First-principles data

Compound, Symmetry, System, Method, Remark, Result, measured
trigonal ScGe2SbTe5, P3m1, -, rev-vdW-DF2, doubtful, mean electron effective mass 0.60 m_e, -
In2Ga6Se5S3, P3m1, -1.6% uniaxial strain along [11-20], SevenNet-0+D3(BJ) (machine-learned potential), -, volume 24.6 Å³/atom, -
rhombohedral Cd5S4Se, R3m, -, PBE+D3, -, mean electron effective mass 0.10 m_e, -
orthorhombic VNiAs2, Pmn2_1, -, CHGNet 0.3.0 (machine-learned potential), doubtful: it relaxed to a cell whose proportions differ from the given one's by over 8%, volume 15.0 Å³/atom, -
trigonal TiSbI, P3m1, external pressure of 1 GPa, DFT (LDA), -, theoretical band gap 0.00 eV, -
WTaS3Te, P3m1, -, PBE+D3(BJ), -, volume 19.1 Å³/atom, -
HfTiIr2Si4, Pm, +1% biaxial strain in the (001) plane, DFT-PBEsol, -, volume 14.6 Å³/atom, -
monoclinic silicon dioxide (SiO2), C2, -1% uniaxial strain parallel to [010], MACE-MPA-0+D3(BJ) (machine-learned potential), -, "energy relative to the unstrained cell 0.359 meV/atom; uniaxial stress, positive in tension -0.661 GPa", -
cubic Hf2SiN4, Fd-3m, +2% isotropic strain within the (111) plane, DFT (r2SCAN), -, "energy relative to the unstrained cell 14.52 meV/atom; mean in-plane stress, positive in tension 10.09 GPa", -
hexagonal zirconium mononitride (ZrN), P6_3/mmc, +1.5% isotropic strain within the (0001) plane, DFT (LDA), -, "density of states within about 0.2 eV of the Fermi level 0.244 states/eV per atom; energy relative to the unstrained cell 9.944 meV/atom; mean in-plane stress, positive in tension 9.108 GPa", -
orthorhombic lead scandium tantalum oxide (Pb2ScTaO6), Amm2, -, DFT-PBEsol, -, lowest optical phonon at the zone centre (negative if imaginary) 44.36 cm⁻¹; mean electronic relative permittivity 6.248; long-wavelength refractive index (mean over directions) 2.500, "Pb2ScTaO6 (perovskite): refractive index 2.471 (single crystal, at 633 nm, prism critical angle)"
orthorhombic Ti2Cl3I3, Amm2, "+1% strain along [100], no Poisson relaxation", PBE+D3(BJ), doubtful, density of states within about 0.2 eV of the Fermi level 0.560 states/eV per atom; spin polarisation near the Fermi level 46.19 %, -
YGdO3, P3m1, +2% uniaxial strain along [1-100], DFT (r2SCAN), -, net magnetic moment 1.40 μB/atom, -
trigonal Zn5Cd3S8, P3m1, -, DFT-PBE, -, hole mass (harmonic mean over directions) 0.566 m_e, -
orthorhombic hafnium orthosilicate (HfSiO4), Imm2, -, DFT-PBEsol, doubtful, hole mass (harmonic mean over directions) 2.373 m_e, -
Pb2HgSTe2, P3m1, -, DFT-PBEsol, doubtful, mean electron effective mass 0.09 m_e, -
rhombohedral NiW, R-3m, -, DFT-PBEsol, -, volume 13.3 Å³/atom, -
cubic BaTiO3, Pm-3m, -3% biaxial strain in the (001) plane, MACE-MPA-0 (machine-learned potential), -, volume 12.7 Å³/atom, unstrained BaTiO3 (Pm-3m): volume 12.87 Å³/atom (diffraction)
GeSi2N4, Imma, +0.8% biaxial strain in the (001) plane, GFN1-xTB (tight binding), without LO-TO splitting, highest zone-center phonon frequency 730 cm-1, -
tetragonal NiRuHf2, P4/mmm, +1% isotropic strain within the (001) plane, DFT-PBEsol, -, volume 16.2 Å³/atom, -
trigonal Sn2NiCu, P-3m1, -, revTPSS, -, density of states within about 0.2 eV of the Fermi level 0.397 states/eV per atom; mean Fermi velocity 8.598 10⁵ m/s, -
hexagonal InMo3Se3, P6_3/m, +3% uniaxial strain parallel to [11-20], PET-OMat-S (machine-learned potential), -, volume 23.2 Å³/atom, -
rhombohedral GaInO3, R32, +1.5% isotropic strain within the (10-10) plane, HSE06@PBE, -, theoretical smallest direct gap 3.146 eV, "unstrained GaInO3 (β-Ga2O3 type, C2/m): band gap 3.3 eV (approximate)"
monoclinic TaNb2TiC4, P2/m, +1.2% uniaxial strain parallel to [010], PET-MAD-S 1.6 (machine-learned potential), -, "energy relative to the unstrained cell 1.586 meV/atom; uniaxial stress, positive in tension 4.082 GPa", -
rhombohedral Ti5SnN8, R-3m, constrained to the SnGe5N8 lattice, DFT-PBE, -, theoretical band gap 0.73 eV, -
rhombohedral ZrCdAu6Se6, R3, -0.75% isotropic strain within the (0001) plane, DFT-PBEsol, -, strain normal to the (0001) plane 0.535 %, -
Sc2CS, R3m, on the lattice of Ga2CS, PET-MAD-S 1.6 (machine-learned potential), without LO-TO splitting, highest zone-center phonon frequency 744 cm-1, -
tetragonal LaOBiS2, -, +0.75% uniaxial strain parallel to [110], PBE+D3(BJ), -, mean transverse strain -0.187 %, -
tetragonal ZrTiSi2O8, I-4m2, -, DFT (LDA), -, hole mass (harmonic mean over directions) 2.122 m_e, -
GaInSe2, -, "ultrathin sheet, +2.25% in-plane biaxial strain", DFT (r2SCAN), -, lowest optical phonon at the zone centre (negative if imaginary) 45.63 cm⁻¹, -
Ca3Pb, Pm-3m, -1.6% uniaxial strain along [001], DFT-PBE, doubtful, density of states within about 0.2 eV of the Fermi level 0.292 states/eV per atom, -
As4SSe5, -, ultrathin sheet, rVV10, -, electron affinity 4.62 eV, -